At the WC level, Ba2ScBiO6 (#148) (remark: doubtful) shows a mh* (harmonic average over directions) of 1.174 mₑ. At the r2SCAN level, AuCuIn2Bi4 (#156) shows a ρ of 10.01 g/cm^3, an avg. NN distance rNN of 2.926 Å, an a-axis lattice constant of 4.528 Å, a cell parameter along the c axis of 12.39 Å and a mean first-shell distance ⟨R⟩ for the Bi site of 3.024 Å. According to rVV10, Np2Rh2Sn (#127) has an average volume per atom of 22 A^3/atom. At the MS0 level, Cd6SSeTe4 (#156) (remark: doubtful: it includes the strain energy of another functional's geometry) shows a formation energy per atom of -0.5 eV per atom. According to TPSS, Cs2NaFeF6 (#225) has an average volume per atom of 17 A^3/atom. Experiment gives it a volume of 16.68 Å³/atom (diffraction). According to AM05, RuGe (#191) has a DOS within ~0.2 eV of EF of 1.311 states/eV per atom. At the PBEsol level, L12 Cu3Au (Pm-3m) shows a formation energy per atom of 0.0 eV per atom. Experiment gives it a formation enthalpy of -26.8 kJ/mol (L12). At the r2SCAN level, CsBe4As3 (P4/mmm) (+1.5% uniaxial strain along [001]) shows an average volume per atom of 19 A^3/atom. According to r2SCAN, Mg6Ni2Ag (#164) (at the lattice parameters of Mg6Ir2Ag) has a compression modulus of 67 GPa. According to SCAN, Au2Ag3 (I4/mmm) (remark: doubtful: it includes the strain energy of another functional's geometry) has a formation energy per atom of -0.1 eV per atom. At the optB88-vdW level, W2AlC (P63/mmc) shows a formation energy per atom of 0.0 eV per atom. According to HSE06, Al3Se2S (#12) (C2/m-ordered) (remark: doubtful: it includes the strain energy of another functional's geometry) has a relative energy E_rel (reference: Immm ordering) of 2.312 meV per atom.